compound	space group	system	method	remark	result	experiment
bcc Sn	-	spin polarization neglected	r2SCAN	-	volume 26.8 Å³ per atom	Sn (I41/amd): volume = 27.06 Å³/atom (298 K, diffraction)
BiMoS3	No. 186	-	r²SCAN+rVV10	-	net magnetic moment 0.00 μB per atom	-
BiPaHfO6	No. 12	-	r2SCAN	-	density 10.33 g/cm³; energy above competing phases 68 meV/atom; cohesive energy 6.66 eV/atom	-
CoGaSe3	No. 166	-	r²SCAN+rVV10	-	volume 19.2 Å³ per atom	-
Mn3B	No. 82	-	r2SCAN	the magnetic order is undecided	net magnetic moment 0.00 μB per atom	-
CoSe	P-3m1	-	r²SCAN+rVV10	the magnetic order is undecided	largest atomic moment 2.01 μB; magnetisation 0.00 T	-
VMo	No. 221	-	r2SCAN	-	bulk modulus 239 GPa	-
CsK4BaMg8Ga8(NO)F48·2H2O	No. 1	-	G0W0@HSE06	-	least direct gap by G0W0 from HSE06 7.34 eV; excess of the least direct gap over the band gap by G0W0 from HSE06 0.00 eV	-
ZrTi2Nb	No. 216	-	r2SCAN	-	largest atomic moment 1.15 μB; magnetisation 0.21 T; size of the spin polarisation at Fermi level 19 %	-
Mn4Rh3Pt	I4/mmm	-	r2SCAN	-	shear modulus 89 GPa; Young's modulus 226 GPa	-
Hf3VPd4Sn4	No. 215	double counting: fixed, bands: pbesol, kelvin: 600	PBEsol+DMFT at 600 K with a fixed double counting	-	magnetic ions' share of the states at the poorer edge of the gap by DMFT, taken as 0 if there is no gap or a wide band sets it 0.00 %	-
BiScSnO5	No. 36	-	r²SCAN+rVV10	-	calculated least direct gap 2.85 eV	-
Cs2AgO(NO3)	No. 29	-	HSE06	-	calculated least direct gap 2.35 eV	-
YOsO4	P2/c	-	r2SCAN	-	net magnetic moment 0.00 μB per atom	-
Y2PtO5	No. 156	-	r2SCAN	-	net magnetic moment 0.00 μB per atom	-
CuO	No. 57	transition: Néel	HSE06 fit to orders, Monte Carlo	from a model that lacks a coupling along its rows	Néel temperature by the fit to orders in HSE06 86 K	CuO (C2/c): Néel temperature = 230 K (by magnetic susceptibility, on a polycrystal)